Simulation summary

formula; space group; case; functional; remark; result; experiment
monoclinic Hf5TiC2N4; C2/m; under biaxial strain of +1.5% in the (001) plane; BLYP; -; near-Fermi-level density of states (DOS, window half-width ≈ 0.4 eV) 0.297 states/eV per atom; -
rhombohedral VPbO2; R-3m; up-up-down-down magnetic structure; DFT (PBEsol); -; magnetization M 0.00 μB per atom; -
Ag7Al; I4/mmm; -; DFT (PBEsol); -; computed band gap 0.00 eV; -
tetragonal Cu2BiScSe4; I-42m; -; DFT (PBEsol); -; enthalpy of formation -0.53 eV per atom; -
orthorhombic SnO; Cmce; under 6 GPa pressure; r2SCAN+D3(BJ); -; average volume per atom 15.4 A^3/atom; SnO (P4/nmm) at ambient pressure: volume 17.46 Å³/atom (diffraction)
tetragonal HfSc2Cu; P4/mmm; -; DFT (PBEsol); -; computed band gap 0.00 eV; -
Cu3I2ClBr6; C2/m; on the lattice of Ag3I2ClBr6; r2SCAN meta-GGA; -; "mean NN distance 2.614 angstrom; avg. NN distance at the Cu site (6 neighbors) 2.807 angstrom"; -
orthorhombic C2Cl2FNS; P2_12_12_1; under biaxial strain of +3.6% in the (001) plane; r2SCAN+rVV10; -; "E_strain 1.909 meV atom⁻¹; average in-plane stress (tensile positive) 0.408 GPa"; -
triclinic V3Se4; P-1; uniaxially strained by +0.75% along [001]; DFT (PBEsol); -; magnetization M 0.00 μB per atom; -
rhombohedral CoPtAl2; R3; -; PBEsol+DMFT; -; "largest persistent d-electron local moment in the paramagnet 0.334 μ_B; instantaneous d-shell moment (maximum over sites) 1.372 μ_B; quasi-particle mass in units of the bare band mass 1.448"; -
tetragonal Ce2FeO4; I4/mmm; -; DFT (PBEsol); -; enthalpy of formation -2.65 eV per atom; -
orthorhombic Mo2IrCo5; Amm2; +0.75% [010]/[100] shear strain; r2SCAN meta-GGA; -; "reflectivity R(λ = 589 nm) 67.80 %; 589 nm refractive index 5.644; absorption index k at 589 nm 5.096; 193 nm refractive index 0.958; absorption index k at 193 nm 2.421"; -
monoclinic C12H8AgN5Se3; C2; -; r2SCAN meta-GGA; -; computed band gap 0.68 eV; -
trigonal Li2WF6; P312; -; r2SCAN meta-GGA; -; energy relative to the P-31m ordering with 67% unlike pairs 40.86 meV atom⁻¹; -
tetragonal Y2MnAl4Ge2; I4/mmm; -; optPBE-vdW; -; average volume per atom 19.2 A^3/atom; -
Sr3HfFeRuO9; P3m1; -; DFT (PBEsol); -; magnetization M 0.27 μB per atom; -
orthorhombic WV3O8; Immm; -; DFT (PBEsol); -; "near-Fermi-level density of states (DOS, window half-width ≈ 0.4 eV) 0.495 states/eV per atom; spin polarization near EF 56.99 %; largest single-site spin moment (m_max) 1.410 μ_B"; -
rhombohedral HfZr3GeO10; R3m; -; DFT (PBEsol); -; average volume per atom 10.5 A^3/atom; -
trigonal Fe2Sn; P-3m1; -; PET-OMat-S (machine-learned potential); -; min. optical phonon freq. at Γ (imag. as negative) 110.0 1/cm; -
tetragonal MnPtCu2; P4/mmm; under 2.5 GPa pressure; optB88-vdW; -; "near-Fermi-level density of states (DOS, window half-width ≈ 0.2 eV) 0.426 states/eV per atom; Fermi velocity averaged over the Fermi surface 4.604 10⁵ m/s; spin polarization near EF -44.33 %; largest single-site spin moment (m_max) 3.781 μ_B"; -
tetragonal Pb4Ga4GeS12; P-42_1c; -; HSE06 hybrid DFT; without LO-TO splitting; highest Γ-point phonon frequency 410 1/cm; -
hexagonal ZrRuP; -; under biaxial strain of +1% in the (11-20) plane; r2SCAN meta-GGA; -; "a 6.483 angstrom; length of lattice vector c 3.844 angstrom; ρ_calc 8.024 g/cm3; mean NN distance 2.541 angstrom; shortest Ru–neighbor distance in the first coordination shell 2.466 angstrom; longest center-to-vertex distance in the Ru coordination polyhedron 3.050 angstrom"; unstrained ZrRuP (Fe2P type, P-62m): a = 6.459, c = 3.778 Å (298 K)
tetragonal LiMgPdSn; P4_222; -; PET-OMat-S (machine-learned potential); -; bulk elastic modulus 63 GPa; -
beta-NiC2O4; -; -; HSE06 hybrid DFT; doubtful: the result may have an error that comes from the set-up or the analysis; "E_onset (α = 10 μm⁻¹) 5.033 eV; reflectivity R(λ = 589 nm) 9.154 %; 589 nm refractive index 1.868; 193 nm refractive index 2.089; absorption index k at 193 nm 0.491"; -
tetragonal BaCa2NP; P4/mmm; in the SrCa2NP lattice; rSCAN; -; near-Fermi-level density of states (DOS, window half-width ≈ 0.2 eV) 0.105 states/eV per atom; -
full-Heusler Co2FeAl; -; -; HSE06 hybrid DFT; doubtful: it includes the strain energy of another functional's geometry; enthalpy of formation -0.47 eV per atom; Co2FeAl (alloy, Pm-3m): formation enthalpy -0.2332 eV/atom (298 K, high-temperature direct synthesis calorimetry)
tetragonal Rb2HgSnSe4; I-42m; in the K2HgSnSe4 lattice; r2SCAN meta-GGA; -; "c13 16.08 GPa; c33 74.56 GPa; c44 13.49 GPa; Poisson's ratio (Hill) 0.279; speed of sound (longitudinal, polycrystalline) 2.982 km s⁻¹; shear sound speed (polycrystalline) 1.650 km s⁻¹"; -
orthorhombic ErZrCo2; Amm2; -; DFT (PBEsol); -; magnetization M 0.71 μB per atom; -
K4InBrCl4; Cm; -2.4% biaxial strain in the (001) plane; SOGGA; -; mh* (harmonic average over directions) 0.805 m_0; -
Ag4ScGaB2S8; C2; -; AM05; doubtful; CBM effective mass 1.74 m_0; -
rhombohedral Co2Cu5Al; R-3m; -; r2SCAN meta-GGA; doubtful: it includes the strain energy of another functional's geometry; enthalpy of formation 0.07 eV per atom; -
tetragonal SrSi6; P4/mmm; -; HSE06 hybrid DFT; -; near-Fermi-level density of states (DOS, window half-width ≈ 0.2 eV) 0.405 states/eV per atom; -